ordered Sc$_{0.75}$Al$_{0.25}$N (P3m1), in the In$_3$AlN$_4$ lattice by GW (G0W0 from PBEsol) => computed bandgap 3.74 eV
CuIn$_3$Ni (P3m1), uniaxial strain ε = -1% along [1$\bar{1}$00] by PBEsol => computed bandgap 0.00 eV
NaBaHfBiO6 (F-43m) by LDA => computed bandgap 1.16 eV
TeI2 (P42/mnm) by LDA (VWN) => computed bandgap 0.67 eV
CdSn3O4 (P4mm) by HSE06@PBE => computed bandgap 0.93 eV
Ta2O5 (Cmmm), +3% biaxial strain in the (001) plane, other dimensions held by AM05 => computed bandgap 2.02 eV; vs measured: unstrained Ta2O5 (phase not stated): band gap = 4.2 eV (300 K)
CuO$_8$SbSe$_2$ (Pm) by PBEsol => computed bandgap 0.28 eV
tetragonal Cu$_2$HgI$_4$, uniaxial strain ε = -2.4% along [110] by LDA => computed bandgap 0.22 eV; vs measured: Cu2HgI4 (I-42m): band gap = 1.96 eV (film, optical measurement)
GaInS$_3$ (C2/m), ε$_{biax}$ = -0.5% in the (001) plane by r²SCAN => computed bandgap 1.33 eV; vs measured: unstrained GaInS3 (P61): band gap = 2.73 eV (imaging spectroscopic ellipsometry)
SeZn (P4/nmm), ε$_{biax}$ = +3% in the (001) plane by GW (G0W0 from LDA) => computed bandgap 1.86 eV; vs measured: unstrained SeZn (zincblende, F-43m): band gap = 2.7 eV (298 K)
GeO$_4$Ti (Cmmm) by GW (G0W0 from PBE) => computed bandgap 2.88 eV
ordered ZnS$_{0.25}$Se$_{0.75}$ (Cm) by PBE0@PBE => computed bandgap 3.00 eV